First-principles data

Na2NiSnTe4 (#82) / HISS+SOC / calculated smallest direct gap: 1.066 eV / hole mass (harmonic mean over directions): 0.700 m_e
NaAlSe2 (#15), biaxial ε_∥ = +0.8%, (001) plane / HISS / calculated smallest direct gap: 4.066 eV
CuInI4 (#82) / TPSSh / calculated smallest direct gap: 2.143 eV
ordered Sc0.75Al0.25N (#221) / B3LYP / calculated smallest direct gap: 1.907 eV
CsRbK2I4 (P2/m) / DFT-HSE06 / calculated smallest direct gap: 4.833 eV
clinosafflorite (CoAs2) / DFT-r2SCAN / calculated smallest direct gap: 0.261 eV; vs observed: band gap = 0.35 eV (thermal gap, approximate)
CaBiO3 (#146), at 15 GPa / HISS / calculated smallest direct gap: 4.310 eV
bismuthinite (Bi2S3), sheared by +3.6% between the [010] and [100] axes / rVV10 / calculated smallest direct gap: 1.264 eV; vs observed: Bi2S3 (Pnma): smallest direct gap = 1.7 eV (electrodeposited film)
LiLaSe2 (#164) / DFT-PBEsol / calculated smallest direct gap: 1.872 eV
Mg2SiO4 (#164), biaxial ε_∥ = +2%, (0001) plane / DD-RSH-CAM / calculated smallest direct gap: 8.955 eV; vs observed: unstrained Mg2SiO4 (forsterite, olivine, Pnma): band gap = 8.8 eV (approximate)
LaTaN2O (#46) / DFT-HSE06 / calculated smallest direct gap: 2.269 eV; vs observed: LaTaN2O (alloy, Imma): band gap = 2.0 eV (optical measurement)
Al4As3Bi (#215) / GW (G0W0@r²SCAN) / calculated smallest direct gap: 1.133 eV
Al3BN4 (#215), biaxial ε_∥ = +0.5%, (110) plane / DFT-HSE06 / calculated smallest direct gap: 4.577 eV
CsBrI2 (#166) / HISS / calculated smallest direct gap: 2.906 eV
AgZn2InO4 (#121) / r²SCANh / calculated smallest direct gap: 0.902 eV
LiIrSe2 (#166) / DFT-PBEsol / calculated smallest direct gap: 0.788 eV